First-principles data

WSSe (P-3m1) was studied in PBE0, where its computed minimum direct energy gap equals 3.018 eV. Measurements on WSSe (alloy, P63/mmc) find an optical gap of 1.77 eV (1 layer, micro-photoluminescence peak).
Within optB88-vdW, PtPdSe4 (P2_1/c) (remark: doubtful: the gap is so narrow that the bands may be crossed or inverted) is found to have a computed minimum direct energy gap of 0.556 eV.
Within AM05, fluorite hafnium oxide is found to have a computed minimum direct energy gap of 3.761 eV. Measurements on HfO2 (monoclinic, P21/c) find a smallest direct gap of 5.61 eV (powder, 300 K, diffuse reflectance).
Within GW (G0W0 from PBE), germanium dioxide (I4_1/amd) is found to have a computed minimum direct energy gap of 4.571 eV. In the lab, GeO2 (rutile, P42/mnm) shows a band gap of 4.68 eV (10 K, optical absorption).